compound  space group  case  experiment  theory  remark  energy of formation [eV per atom]
Pt$_3$Mn  P4/mmm  -  -  DFT (PBE)  not the ground state; doubtful: it includes the strain energy of another functional's geometry  -0.36
MoGeC$_2$  P3m1  -  -  r2SCAN meta-GGA  -  0.46
Al$_3$ZnNi$_4$  P4/mmm  -  -  PET-OMat-S (machine-learned potential)  -  -0.56
TaSiGe2  P3m1  -  -  DFT (PBE)  -  0.56
GaAlNAs  Pmc21  -  -  DFT (PBEsol)  doubtful: it includes the strain energy of another functional's geometry  -0.45
InBaNH$_2$  P-6m2  -  -  rev-vdW-DF2  -  0.14
Al$_2$Ta$_3$Ti$_3$C$_4$  P-3m1  -  -  DFT (PBEsol)  -  -0.77
PbSc$_2$SrO$_6$  P4/mmm  -  -  MACE-MPA-0 (machine-learned potential)  -  -2.53
TiSi$_3$O$_8$  R3m  -  -  r2SCAN meta-GGA  doubtful: it includes the strain energy of another functional's geometry  -3.06
Sc2Ga2AlN5  I-4m2  -  -  DFT (PBE)  -  -1.08
ScBSb2  Amm2  -  -  SevenNet-0 (machine-learned potential)  -  -0.05
Pb6C5Ge  P3m1  -  -  rev-vdW-DF2  -  1.32
Cr$_2$CuScS$_4$  P4/mmm  -  -  RPBE  doubtful: it includes the strain energy of another functional's geometry  -0.56
InP  -  -  formation enthalpy -88.7 kJ/mol (298 K)  DFT (PBE)  -  -0.26
HfTi4S5Se5  P3m1  -  -  PBE+D3(BJ)  -  -1.30
ZrBa$_2$Te$_4$  I4/mmm  -  -  WC  -  -1.36
B2 RuAl  -  -  formation enthalpy -109 kJ/mol (calorimetry)  revTPSS  -  -0.65
InZnScO$_4$  R3m  -  -  DFT (PBEsol)  -  -2.26
Sn$_2$PdAu  P-3m1  -  -  PET-OMat-S (machine-learned potential)  -  -0.36
Co$_3$Fe$_4$Mn  Pm  -  -  DFT (PBEsol)  -  0.04
GaN  P6$_3$/mmc  -  GaN (P63mc): formation enthalpy -160 kJ/mol (298 K, thermochemical tables)  rev-vdW-DF2  -  -0.15
NiAs-type PdSb  -  started as P63/mmc  -  DFT (PBEsol)  -  -0.46
ordered Sn$_{1.5}$Si$_{1.5}$Ge$_2$C  Pmm2  -  -  r2SCAN meta-GGA  -  0.41
YTaSe4  P-4m2  -  -  MACE-MPA-0 (machine-learned potential)  doubtful  -0.90
Ni3Cu4  C2/m  -  -  DFT (PBE)  doubtful: it includes the strain energy of another functional's geometry  0.05
ordered In$_{0.25}$Ga$_{0.75}$Te  P3m1  -  -  DFT-LDA  doubtful: it includes the strain energy of another functional's geometry  -0.28
MoHfTe$_4$  Pm  -  -  rVV10  -  -0.40
Zn$_3$CaS$_4$  Amm2  -  -  DFT (PBE)  -  -0.99
Ti$_2$PbBaO$_6$  P4/mmm  -  -  DFT (PBEsol)  doubtful  -2.76
Ge2SnC3  P3m1  -  -  DFT-LDA  -  0.67
SnMgO$_2$  P2$_1$/m  -  -  rev-vdW-DF2  -  -1.99
Al$_3$As$_2$Sb  Imm2  -  -  DFT-LDA  -  -0.38